Compound	Space group	Case	Theory	Remark	Result	experimental value
chalcostibite CuS2Sb	-	-0.5% [001] uniaxial strain	r²SCAN	-	calculated min. direct gap 0.974 eV	unstrained CuS2Sb (Pnma): smallest direct gap = 1.45 eV (powder, diffuse reflectance)
BeS2Zn	Pmn21	-	PBEsol	-	GH 47.09 GPa; E_Hill 119.7 GPa; relative total energy (P-4m2 phase taken as zero) -7.13 meV atom⁻¹; Poisson's ratio (Voigt–Reuss–Hill average) 0.271; vL (polycrystal) 6.556 km/s	-
CsGeH3	R3m	-	PET-OMAD-S (machine-learned potential)	-	wavenumber of the lowest-lying optical phonon at the Brillouin zone centre (negative if imaginary) 58.64 cm⁻¹	-
Ag3Al2GaO6	C2/m	-	r2SCAN+D3(BJ)	-	static dielectric constant 10.2	-
Cu2PdPt5	I4/mmm	-	r²SCAN	-	DOS within ~0.4 eV of EF 1.170 states/eV per atom; maximum zone-centre phonon frequency ω_max of the modelled cell 227.2 cm⁻¹; alloy formation enthalpy from the P4/mmm parent compounds Pt3Cu and Pd3Cu -17.70 meV atom⁻¹	-
NiIr3	Pm-3m	-	PBEsol	without LO-TO splitting	maximum zone-center phonon frequency (no LO-TO splitting) 210 cm⁻¹	-
C3Cr2Ta2	C2/m	under biaxial strain of +3% in the (010) plane	HSE06	-	calculated E_gap 0.00 eV	-
δ′-NbN	P63/mmc	+1.6% uniaxial strain along [0001]	r²SCAN	-	unit cell dimension a 2.961 Å; lattice constant c 5.673 Å; D_calc 8.246 g/cm³; avg. NN distance rNN 2.221 Å; shortest center-to-vertex distance in the N coordination polyhedron 2.221 Å; longest N–X distance (X = first-shell neighbor) 2.221 Å	unstrained NbN (fcc, Fm-3m): density = 8.4 g/cm³ (298 K); unstrained NbN (δ (NbN II), hexagonal, P63/mmc): a = 2.968, c = 5.535 Å (X-ray powder diffraction)
Al4N3P	Pm	-	r2SCANh	-	calculated min. direct gap 1.619 eV	-
HfInIrMg	F-43m	-	PBEsol	-	E_form -0.46 eV/atom	-
Au2BaGa2Sn4Sr	Amm2	-	PET-OMat-S (machine-learned potential)	-	K0 51 GPa	-
Cu7Rh	Fm-3m	-	PBEsol	-	Poisson's ratio (Voigt–Reuss–Hill average) 0.355; vL (polycrystal) 5.164 km/s; isotropic aggregate VS 2.445 km/s; ΘD (elastic) 361.0 K	-